Computed values

According to SevenNet-l3i5 (machine-learned potential), Y3Sb2As [Immm] has a mean atomic volume of 28 Å³/atom.

According to PBEsol, SnSiGe8C2 [Cm] has a mean atomic volume of 19 Å³/atom.

According to MACE-MPA-0 (machine-learned potential), MgBe5B4O12 [P2/m] has a mean atomic volume of 8 Å³/atom.

At the PBE level, ordered In0.5Ga0.5As [P3m1] shows a mean atomic volume of 27 Å³/atom.

In the lab, MnNi2Sb (Fm-3m) shows a volume of 13.50 Å³/atom (diffraction). According to RPBE, Heusler MnNi2Sb [Fm-3m] has a mean atomic volume of 15 Å³/atom.

At the EAM (force field) level, Cu3Al [Pmmn] (remark: doubtful: it relaxed to a cell whose proportions differ from the given one's by over 8%) shows a mean atomic volume of 12 Å³/atom.

At the MACE-MPA-0 (machine-learned potential) level, LaScTaNbO8 [C2] shows a mean atomic volume of 13 Å³/atom.

At the SevenNet-0 (machine-learned potential) level, Cr2MoB12 [Immm] shows a mean atomic volume of 8 Å³/atom.

At the MACE-MPA-0 (machine-learned potential) level, Li4ZrTiO6 [C2] shows a mean atomic volume of 10 Å³/atom.

At the PBEsol level, Al5SbP2As2 [P1] shows a mean atomic volume of 23 Å³/atom.

At the PBEsol level, Pd3PtGe2Si2 [Pm] shows a mean atomic volume of 15 Å³/atom.

In experiments on CaF2 (Fm-3m), the volume is 13.58 Å³/atom (diffraction). According to PET-MAD-S 1.6 (machine-learned potential), CaF2 [Fm-3m] has a mean atomic volume of 14 Å³/atom.

At the PET-OMat-S (machine-learned potential) level, AgCuBr2 [P3m1] shows a mean atomic volume of 27 Å³/atom.

In experiments on Na2GeTeO6 (P-31c), the volume is 11.96 Å³/atom (diffraction). At the PBEsol level, Na2GeTeO6 [R3] shows a mean atomic volume of 12 Å³/atom.

According to PET-OMat-S (machine-learned potential), BaCaW2O8 [I-4] has a mean atomic volume of 16 Å³/atom.

According to PBE, ordered Ga0.5Al0.5Sb [Cm] has a mean atomic volume of 30 Å³/atom.

Experiment gives Cs2Se3 (Cmc21) a volume of 37.86 Å³/atom (diffraction). At the MACE-MPA-0 (machine-learned potential) level, Cs2Se3 [Cmc2_1] shows a mean atomic volume of 42 Å³/atom.

At the AM05 level, Bi4Se3SI4 [Pm] (remark: doubtful: it relaxed to a cell whose proportions differ from the given one's by over 8%) shows a mean atomic volume of 36 Å³/atom.

At the SevenNet-l3i5+D3(BJ) (machine-learned potential) level, H4AsF [Cmc2_1] shows a mean atomic volume of 22 Å³/atom.

According to PBE, GaAlSbBi [R3m] has a mean atomic volume of 32 Å³/atom.

At the CHGNet 0.3.0+D3(BJ) (machine-learned potential) level, ordered WS1.5Se0.5 [C2/m] shows a mean atomic volume of 18 Å³/atom.

According to MACE-MPA-0+D3(BJ) (machine-learned potential), ordered Ga0.8Al0.2P [I-4m2] has a mean atomic volume of 20 Å³/atom.

In the lab, SnS (Fm-3m) shows a volume of 24.39 Å³/atom (diffraction). At the LDA level, NaCl-type SnS shows a mean atomic volume of 23 Å³/atom.

At the GFN1-xTB (tight binding) level, Pb4SeSTe2 [P2/m] shows a mean atomic volume of 27 Å³/atom.

According to PBE, Pb2SnS2Te [P3m1] has a mean atomic volume of 29 Å³/atom.

According to LDA, ordered Si1.5Ge1.5N4 [Pm] has a mean atomic volume of 11 Å³/atom.

According to PBEsol, MoSi2-type Cr2Al has a mean atomic volume of 12 Å³/atom.

According to PET-OMAD-S (machine-learned potential), In4SbPAs2 [Pm] has a mean atomic volume of 29 Å³/atom.

At the PET-OMat-S (machine-learned potential) level, CoNiSi4 [P4/nmm] shows a mean atomic volume of 13 Å³/atom.

As measured, AgCl (Fm-3m) has a volume of 21.33 Å³/atom (diffraction). At the PBEsol level, rock-salt AgCl [Fm-3m] shows a mean atomic volume of 20 Å³/atom.

In experiments on GeO2 (P42/mnm), the volume is 9.20 Å³/atom (diffraction). According to PBEsol, β-quartz GeO2 has a mean atomic volume of 16 Å³/atom.

According to PET-OMAD-S+D3(BJ) (machine-learned potential), Hf3ZrSe8 [P2/m] has a mean atomic volume of 23 Å³/atom.